Calculated properties

cubic perovskite VCaO3 by PBEsol (remark: doubtful) => spin polarisation near the Fermi level 9.77 %, largest local magnetic moment (spin contribution) 0.170 Bohr magnetons
tetragonal neodymium gold germanide NdAu2Ge2 in I4/mmm by rSCAN => calculated E_g 0.00 eV
Sb2Se3, 2D sheet, under an in-plane biaxial strain of +2% by PBEsol+D3 => valence band maximum below the vacuum level 5.16 eV
Bh CoPt in P-6m2 by EAM (force field) (remark: without LO-TO splitting) => maximum zone-center phonon frequency (no LO-TO splitting) 269 cm^-1
monoclinic ordered Sc0.25Al0.75N in Cm by PBEsol (remark: doubtful) => harmonic mean of the directional hole effective masses 1.771 m_e
MnFePt6 in P4/mmm by r²SCAN => near-Fermi-level density of states (DOS, window half-width ≈ 0.2 eV) 0.632 states/eV per atom, spin polarisation near the Fermi level 6.54 %, largest local magnetic moment (spin contribution) 4.085 Bohr magnetons
hexagonal NiCu intermetallic in P-6m2 by PBE (remark: doubtful) => near-Fermi-level density of states (DOS, window half-width ≈ 0.2 eV) 0.817 states/eV per atom, largest local magnetic moment (spin contribution) 0.001 Bohr magnetons, spin polarisation near the Fermi level -27.89 %
hexagonal Co3Zr3Ge2Si in P-6 by PBEsol => enthalpy of formation -0.77 eV/atom
hexagonal ordered Ta0.5Nb0.5N in P-6m2, biaxially strained by +2% in the (11-20) plane by PBE => perpendicular strain ε_⊥ along the (11-20) normal -1.181 %
orthorhombic rubidium cobalt sulfide Rb2Co3S4 in Fmmm by PBEsol (remark: doubtful) => harmonic mean of the directional hole effective masses 2.014 m_e
monoclinic ordered Ge2.5Si0.5N4 in Pm, biaxially strained by +1% in the (100) plane by PBEsol => longest center-to-vertex distance in the N coordination polyhedron 1.880 Å, perpendicular strain ε_⊥ along the (100) normal -0.841 %
α-GaPO4 by CHGNet 0.3.0 (machine-learned potential) => volume 13.9 Å³ per atom; vs experiment: volume 12.74 Å³/atom (293 K, diffraction)
Hf2NS in Pmm2 by PBE => volume 14.8 Å³ per atom
monoclinic molybdenum rhenium sulfide MoReS4 in Pm, uniaxially strained by +0.5% along [100] by PW91 => calculated E_g 0.00 eV
Ba2ZrTiO6 in P4mm by PBE (remark: without LO-TO splitting) => maximum zone-center phonon frequency (no LO-TO splitting) 666 cm^-1
Mn2PAs in Pmc21 by PBE => unit-cell edge length a 3.304 Å, cell parameter along the b axis 5.960 Å, unit cell dimension c 5.327 Å, D_calc 6.830 g/cc, mean NN distance 2.303 Å, d_min(As–first shell) 2.350 Å
Al3Ti2N3O4 in I-4m2 by LAK (remark: doubtful) => near-Fermi-level density of states (DOS, window half-width ≈ 0.4 eV) 0.301 states/eV per atom
Zn2SnGeO6 in R3 by rigid-ion Morse (force field) (remark: without LO-TO splitting) => maximum zone-center phonon frequency (no LO-TO splitting) 809 cm^-1
MoSeTe, sheet by HSEsol (remark: doubtful: the step to a band edge, which was taken from another method's bands, may not hold here) => calculated E_g 0.29 eV
monoclinic lutetium gallium aluminum oxide LuGa2AlO6 in Cm, at 3 GPa by HSE06@PBE => calculated minimum direct band gap 4.915 eV
ScGe2SbS5, 2D sheet, under an in-plane biaxial strain of +2% by RPBE (remark: doubtful) => EA 5.55 eV
tetragonal MnCe2N2Cl2 in I4/mmm by MACE-MPA-0 (machine-learned potential) (remark: without LO-TO splitting) => maximum zone-center phonon frequency (no LO-TO splitting) 639 cm^-1
Ta3VC4 in Pmmm by LDA => enthalpy of formation -0.67 eV/atom
tetragonal ordered Na0.8Li0.2Br in I4/mmm, uniaxially strained by +0.5% along [001] by PBE => calculated minimum direct band gap 4.063 eV